Relaxed structures from a DFT study of AlSb (F-43m) with Se on 1.56% of the Sb sites (2.7×10²⁰ cm⁻³); periodic array of neutral dopants, at the undoped r2SCAN+rVV10 lattice

They can include metastable forms, forms that only their symmetry keeps from distorting, and reference structures, such as a clean host or a free molecule. Many lattices were held, and may come from another functional.

A doped cell (64 Al, 63 Sb and 1 Se atoms), relaxed in r2SCAN on the undoped crystal's lattice:
128
Lattice="0 12.3163 12.3163 12.3163 0 12.3163 12.3163 12.3163 0" pbc="T T T"
Sb 1.544 1.518 1.518
Sb 4.619 4.619 1.54
Sb 7.697 7.697 1.54
Sb 10.798 10.772 1.518
Al 6.158 3.079 3.079
Al 3.077 6.158 3.079
Al 9.238 6.159 3.079
Al 6.158 9.24 3.079
Al 12.316 9.237 3.082
Al 15.395 12.316 3.082
Sb 4.619 1.54 4.619
Sb 1.533 4.619 4.619
Sb 7.698 4.619 4.619
Sb 4.619 7.697 4.618
Sb 10.776 7.697 4.619
Sb 7.698 10.783 4.619
Sb 13.856 10.777 4.62
Sb 10.779 13.854 4.617
Al 3.077 3.079 6.158
Al 9.238 3.079 6.159
Al 6.158 6.159 6.159
Al 9.237 9.24 6.158
Al 15.396 9.237 6.161
Al 12.316 12.317 6.161
Al 9.238 15.395 6.159
Sb 7.697 1.54 7.697
Sb 4.619 4.618 7.697
Sb 10.776 4.619 7.697
Sb 1.544 7.719 7.719
Sb 7.698 7.697 7.697
Sb 13.855 7.698 7.698
Sb 4.597 10.772 7.719
Sb 10.777 10.776 7.698
Sb 16.934 10.778 7.698
Sb 7.696 13.854 7.7
Sb 13.857 13.855 7.698
Sb 10.779 16.936 7.7
Al 6.158 3.079 9.24
Al 12.316 3.082 9.237
Al 9.237 6.158 9.24
Al 15.396 6.161 9.237
Al 6.161 9.237 9.237
Al 12.317 9.238 9.238
Al 18.472 9.237 9.237
Al 9.24 12.317 9.237
Al 15.395 12.316 9.238
Al 21.55 12.316 9.237
Al 12.316 15.393 9.237
Al 15.395 18.471 9.237
Al 0.031 9.268 9.268
Al 3.048 12.285 9.268
Sb 10.798 1.518 10.772
Sb 7.698 4.619 10.783
Sb 13.856 4.62 10.777
Sb 4.597 7.719 10.772
Sb 10.777 7.698 10.776
Sb 16.934 7.698 10.778
Se 1.54 10.777 10.777
Sb 7.699 10.777 10.777
Sb 13.856 10.777 10.777
Sb 20.013 10.777 10.777
Sb 4.597 13.834 10.782
Sb 10.777 13.855 10.778
Sb 16.934 13.855 10.776
Sb 7.698 16.935 10.771
Sb 13.856 16.933 10.777
Sb 10.798 20.036 10.782
Al 15.395 3.082 12.316
Al 12.316 6.161 12.317
Al 9.24 9.237 12.317
Al 15.395 9.238 12.316
Al 21.55 9.237 12.316
Al 3.048 9.268 12.285
Al 0.031 12.285 12.285
Al 6.161 12.316 12.316
Al 12.317 12.316 12.316
Al 18.472 12.317 12.317
Al 9.237 15.396 12.314
Al 15.396 15.393 12.317
Al 21.565 15.384 12.32
Al 6.158 18.474 12.314
Al 12.316 18.471 12.316
Al 18.463 18.486 12.32
Sb 4.597 10.782 13.834
Sb 13.851 20.036 13.834
Sb 10.779 4.617 13.854
Sb 7.696 7.7 13.854
Sb 13.857 7.698 13.855
Sb 10.777 10.778 13.855
Sb 16.934 10.776 13.855
Sb 7.698 13.856 13.856
Sb 13.855 13.855 13.855
Sb 20.015 13.854 13.854
Sb 10.776 16.935 13.856
Sb 16.933 16.936 13.854
Al 9.238 6.159 15.395
Al 12.316 9.237 15.393
Al 9.237 12.314 15.396
Al 15.396 12.317 15.393
Al 21.565 12.32 15.384
Al 12.319 15.396 15.396
Al 18.474 15.395 15.395
Al 24.629 15.384 15.384
Al 15.399 18.486 15.384
Al 18.463 21.55 15.384
Sb 10.779 7.7 16.936
Sb 7.698 10.771 16.935
Sb 13.856 10.777 16.933
Sb 10.776 13.856 16.935
Sb 16.933 13.854 16.936
Sb 13.862 16.935 16.935
Sb 20.014 16.935 16.935
Sb 16.933 20.016 16.934
Al 15.395 9.237 18.471
Al 6.158 12.314 18.474
Al 12.316 12.316 18.471
Al 18.463 12.32 18.486
Al 15.399 15.384 18.486
Al 12.319 18.474 18.474
Al 18.474 18.475 18.475
Al 24.629 18.486 18.486
Al 21.565 21.55 18.486
Sb 10.798 10.782 20.036
Sb 13.851 13.834 20.036
Sb 16.933 16.934 20.016
Sb 20.015 20.016 20.016
Al 18.463 15.384 21.55
Al 21.565 18.486 21.55
